Simulation summary

With Boltzmann equation in PET-OMat, on a structure that the potential relaxed and DFT didn't, we obtain for ZnVO2 in P3m1 (temperature: 300) a Tr(κL)/3 at 300 K (BTE, ML interatomic potential) of 7.31 W/m-K, a lattice thermal conductivity along the most conductive direction at 300 K from the Boltzmann transport equation with a machine-learned potential of 7.88 W/m-K, a smallest eigenvalue of κ_lat (ML potential, phonon BTE, T = 300 K) of 6.16 W/m-K, a ratio of largest to smallest principal lattice thermal conductivity at 300 K from the phonon Boltzmann equation with a machine-learnt potential of 1.28, an isotopically pure mean κL at 300 K (MLIP, BTE) of 7.41 W/m-K and an average phonon linewidth-to-frequency ratio at 300 K from the Boltzmann transport equation with a machine-learned interatomic potential of 3.52 %.
Calculations on Be2SnAs5 in P2/m (temperature: 300) with Boltzmann equation in PET-MAD, on a structure that the potential relaxed and DFT didn't yield a Tr(κL)/3 at 300 K (BTE, ML interatomic potential) of 15.57 W/m-K, a lattice thermal conductivity along the most conductive direction at 300 K from the Boltzmann transport equation with a machine-learned potential of 29.94 W/m-K, a smallest eigenvalue of κ_lat (ML potential, phonon BTE, T = 300 K) of 6.05 W/m-K, a ratio of largest to smallest principal lattice thermal conductivity at 300 K from the phonon Boltzmann equation with a machine-learnt potential of 4.95, an isotopically pure mean κL at 300 K (MLIP, BTE) of 15.90 W/m-K and an average phonon linewidth-to-frequency ratio at 300 K from the Boltzmann transport equation with a machine-learned interatomic potential of 0.50 %.
Calculations on MgNiO₂ in Fd3̄m, #227 (temperature: 300) with Boltzmann equation in PET-OMat, on a structure that the potential relaxed and DFT didn't yield a Tr(κL)/3 at 300 K (BTE, ML interatomic potential) of 18.66 W/m-K, a lattice thermal conductivity along the most conductive direction at 300 K from the Boltzmann transport equation with a machine-learned potential of 18.66 W/m-K, a smallest eigenvalue of κ_lat (ML potential, phonon BTE, T = 300 K) of 18.66 W/m-K, a ratio of largest to smallest principal lattice thermal conductivity at 300 K from the phonon Boltzmann equation with a machine-learnt potential of 1.00, an isotopically pure mean κL at 300 K (MLIP, BTE) of 19.20 W/m-K and an average phonon linewidth-to-frequency ratio at 300 K from the Boltzmann transport equation with a machine-learned interatomic potential of 1.32 %.
Calculations on Mg₂Cd₂BiSb₇ in P1, #1 (temperature: 300) with Boltzmann equation in PET-MAD, on a structure that the potential relaxed and DFT didn't yield a Tr(κL)/3 at 300 K (BTE, ML interatomic potential) of 1.59 W/m-K, a lattice thermal conductivity along the most conductive direction at 300 K from the Boltzmann transport equation with a machine-learned potential of 1.80 W/m-K, a smallest eigenvalue of κ_lat (ML potential, phonon BTE, T = 300 K) of 1.30 W/m-K, a ratio of largest to smallest principal lattice thermal conductivity at 300 K from the phonon Boltzmann equation with a machine-learnt potential of 1.39, an isotopically pure mean κL at 300 K (MLIP, BTE) of 1.60 W/m-K and an average phonon linewidth-to-frequency ratio at 300 K from the Boltzmann transport equation with a machine-learned interatomic potential of 1.82 %.
With Boltzmann equation in PET-MAD, on a structure that the potential relaxed and DFT didn't, we obtain for ZnSi2Se in R3m (temperature: 300, grain: 20) a Tr(κL)/3 at 300 K (BTE, ML interatomic potential) of 17.40 W/m-K, a lattice thermal conductivity along the most conductive direction at 300 K from the Boltzmann transport equation with a machine-learned potential of 21.13 W/m-K, a smallest eigenvalue of κ_lat (ML potential, phonon BTE, T = 300 K) of 9.95 W/m-K, a ratio of largest to smallest principal lattice thermal conductivity at 300 K from the phonon Boltzmann equation with a machine-learnt potential of 2.12, an isotopically pure mean κL at 300 K (MLIP, BTE) of 18.47 W/m-K and an average phonon linewidth-to-frequency ratio at 300 K from the Boltzmann transport equation with a machine-learned interatomic potential of 0.88 %.
Calculations on Li₂CuO₂ in Immm, #71 (temperature: 300) with Boltzmann equation in PET-OMat, on a structure that the potential relaxed and DFT didn't yield a Tr(κL)/3 at 300 K (BTE, ML interatomic potential) of 16.03 W/m-K, a lattice thermal conductivity along the most conductive direction at 300 K from the Boltzmann transport equation with a machine-learned potential of 22.64 W/m-K, a smallest eigenvalue of κ_lat (ML potential, phonon BTE, T = 300 K) of 11.82 W/m-K, a ratio of largest to smallest principal lattice thermal conductivity at 300 K from the phonon Boltzmann equation with a machine-learnt potential of 1.91, an isotopically pure mean κL at 300 K (MLIP, BTE) of 16.44 W/m-K and an average phonon linewidth-to-frequency ratio at 300 K from the Boltzmann transport equation with a machine-learned interatomic potential of 1.90 %.
Calculations on CaRh2O4 in Pnma (temperature: 300) with Boltzmann equation in PET-MAD, on a structure that the potential relaxed and DFT didn't yield a Tr(κL)/3 at 300 K (BTE, ML interatomic potential) of 12.37 W/m-K, a lattice thermal conductivity along the most conductive direction at 300 K from the Boltzmann transport equation with a machine-learned potential of 23.05 W/m-K, a smallest eigenvalue of κ_lat (ML potential, phonon BTE, T = 300 K) of 5.24 W/m-K, a ratio of largest to smallest principal lattice thermal conductivity at 300 K from the phonon Boltzmann equation with a machine-learnt potential of 4.40, an isotopically pure mean κL at 300 K (MLIP, BTE) of 12.45 W/m-K and an average phonon linewidth-to-frequency ratio at 300 K from the Boltzmann transport equation with a machine-learned interatomic potential of 1.42 %.
Calculations on Cu₂BeSiSe₄ in Pmn2₁, #31 (temperature: 300) with Boltzmann equation in PET-MAD, on a structure that the potential relaxed and DFT didn't yield a Tr(κL)/3 at 300 K (BTE, ML interatomic potential) of 6.16 W/m-K, a lattice thermal conductivity along the most conductive direction at 300 K from the Boltzmann transport equation with a machine-learned potential of 6.66 W/m-K, a smallest eigenvalue of κ_lat (ML potential, phonon BTE, T = 300 K) of 5.58 W/m-K, a ratio of largest to smallest principal lattice thermal conductivity at 300 K from the phonon Boltzmann equation with a machine-learnt potential of 1.19, an isotopically pure mean κL at 300 K (MLIP, BTE) of 6.23 W/m-K and an average phonon linewidth-to-frequency ratio at 300 K from the Boltzmann transport equation with a machine-learned interatomic potential of 1.73 %.
In the lab, GeTe (R3m) shows a thermal conductivity of 3 W/(m K) (300 K, lattice part). With Boltzmann equation in PET-MAD, on a structure that the potential relaxed and DFT didn't, we obtain for GeTe in P6₃mc, #186 (temperature: 300) a Tr(κL)/3 at 300 K (BTE, ML interatomic potential) of 3.75 W/m-K, a lattice thermal conductivity along the most conductive direction at 300 K from the Boltzmann transport equation with a machine-learned potential of 5.42 W/m-K, a smallest eigenvalue of κ_lat (ML potential, phonon BTE, T = 300 K) of 0.42 W/m-K, a ratio of largest to smallest principal lattice thermal conductivity at 300 K from the phonon Boltzmann equation with a machine-learnt potential of 13.04, an isotopically pure mean κL at 300 K (MLIP, BTE) of 3.83 W/m-K and an average phonon linewidth-to-frequency ratio at 300 K from the Boltzmann transport equation with a machine-learned interatomic potential of 1.80 %.
Measurements on ZnO (P63mc) find a thermal conductivity of 60 W/(m K) (300 K). With Boltzmann equation in PET-MAD, on a structure that the potential relaxed and DFT didn't, we obtain for ZnO in Cmc21 (temperature: 300) a Tr(κL)/3 at 300 K (BTE, ML interatomic potential) of 14.98 W/m-K, a lattice thermal conductivity along the most conductive direction at 300 K from the Boltzmann transport equation with a machine-learned potential of 16.70 W/m-K, a smallest eigenvalue of κ_lat (ML potential, phonon BTE, T = 300 K) of 13.27 W/m-K, a ratio of largest to smallest principal lattice thermal conductivity at 300 K from the phonon Boltzmann equation with a machine-learnt potential of 1.26, an isotopically pure mean κL at 300 K (MLIP, BTE) of 15.64 W/m-K and an average phonon linewidth-to-frequency ratio at 300 K from the Boltzmann transport equation with a machine-learned interatomic potential of 1.72 %.
With Boltzmann equation in PET-MAD, on a structure that the potential relaxed and DFT didn't, we obtain for CsNaCaI₄ in Pnma, #62 (temperature: 300) a Tr(κL)/3 at 300 K (BTE, ML interatomic potential) of 0.37 W/m-K, a lattice thermal conductivity along the most conductive direction at 300 K from the Boltzmann transport equation with a machine-learned potential of 0.61 W/m-K, a smallest eigenvalue of κ_lat (ML potential, phonon BTE, T = 300 K) of 0.22 W/m-K, a ratio of largest to smallest principal lattice thermal conductivity at 300 K from the phonon Boltzmann equation with a machine-learnt potential of 2.71, an isotopically pure mean κL at 300 K (MLIP, BTE) of 0.37 W/m-K and an average phonon linewidth-to-frequency ratio at 300 K from the Boltzmann transport equation with a machine-learned interatomic potential of 5.60 %.
Calculations on MgAlSbTe in R3m, #160 (temperature: 300) with Boltzmann equation in PET-MAD, on a structure that the potential relaxed and DFT didn't yield a Tr(κL)/3 at 300 K (BTE, ML interatomic potential) of 18.70 W/m-K, a lattice thermal conductivity along the most conductive direction at 300 K from the Boltzmann transport equation with a machine-learned potential of 20.82 W/m-K, a smallest eigenvalue of κ_lat (ML potential, phonon BTE, T = 300 K) of 14.47 W/m-K, a ratio of largest to smallest principal lattice thermal conductivity at 300 K from the phonon Boltzmann equation with a machine-learnt potential of 1.44, an isotopically pure mean κL at 300 K (MLIP, BTE) of 19.73 W/m-K and an average phonon linewidth-to-frequency ratio at 300 K from the Boltzmann transport equation with a machine-learned interatomic potential of 0.45 %.
Calculations on FeRuP₈ in C2, #5 (temperature: 300) with Boltzmann equation in PET-MAD, on a structure that the potential relaxed and DFT didn't yield a Tr(κL)/3 at 300 K (BTE, ML interatomic potential) of 30.80 W/m-K, a lattice thermal conductivity along the most conductive direction at 300 K from the Boltzmann transport equation with a machine-learned potential of 36.24 W/m-K, a smallest eigenvalue of κ_lat (ML potential, phonon BTE, T = 300 K) of 26.35 W/m-K, a ratio of largest to smallest principal lattice thermal conductivity at 300 K from the phonon Boltzmann equation with a machine-learnt potential of 1.38, an isotopically pure mean κL at 300 K (MLIP, BTE) of 31.71 W/m-K and an average phonon linewidth-to-frequency ratio at 300 K from the Boltzmann transport equation with a machine-learned interatomic potential of 0.39 %.
Calculations on BiO₂ in C2/c, #15 (temperature: 300, grain: 50) with Boltzmann equation in PET-MAD, on a structure that the potential relaxed and DFT didn't yield a Tr(κL)/3 at 300 K (BTE, ML interatomic potential) of 4.49 W/m-K, a lattice thermal conductivity along the most conductive direction at 300 K from the Boltzmann transport equation with a machine-learned potential of 5.97 W/m-K, a smallest eigenvalue of κ_lat (ML potential, phonon BTE, T = 300 K) of 3.41 W/m-K, a ratio of largest to smallest principal lattice thermal conductivity at 300 K from the phonon Boltzmann equation with a machine-learnt potential of 1.75, an isotopically pure mean κL at 300 K (MLIP, BTE) of 4.49 W/m-K and an average phonon linewidth-to-frequency ratio at 300 K from the Boltzmann transport equation with a machine-learned interatomic potential of 2.14 %.
Calculations on Mg4Zr15O34 in P-1 (temperature: 300) with Boltzmann equation in PET-MAD, on a structure that the potential relaxed and DFT didn't yield a Tr(κL)/3 at 300 K (BTE, ML interatomic potential) of 1.64 W/m-K, a lattice thermal conductivity along the most conductive direction at 300 K from the Boltzmann transport equation with a machine-learned potential of 1.69 W/m-K, a smallest eigenvalue of κ_lat (ML potential, phonon BTE, T = 300 K) of 1.58 W/m-K, a ratio of largest to smallest principal lattice thermal conductivity at 300 K from the phonon Boltzmann equation with a machine-learnt potential of 1.07, an isotopically pure mean κL at 300 K (MLIP, BTE) of 1.64 W/m-K and an average phonon linewidth-to-frequency ratio at 300 K from the Boltzmann transport equation with a machine-learned interatomic potential of 5.30 %.
Calculations on MgZnSiO₄ in Imma, #74 (temperature: 300, grain: 20) with Boltzmann equation in PET-MAD, on a structure that the potential relaxed and DFT didn't yield a Tr(κL)/3 at 300 K (BTE, ML interatomic potential) of 10.38 W/m-K, a lattice thermal conductivity along the most conductive direction at 300 K from the Boltzmann transport equation with a machine-learned potential of 10.48 W/m-K, a smallest eigenvalue of κ_lat (ML potential, phonon BTE, T = 300 K) of 10.28 W/m-K, a ratio of largest to smallest principal lattice thermal conductivity at 300 K from the phonon Boltzmann equation with a machine-learnt potential of 1.02, an isotopically pure mean κL at 300 K (MLIP, BTE) of 10.62 W/m-K and an average phonon linewidth-to-frequency ratio at 300 K from the Boltzmann transport equation with a machine-learned interatomic potential of 1.69 %.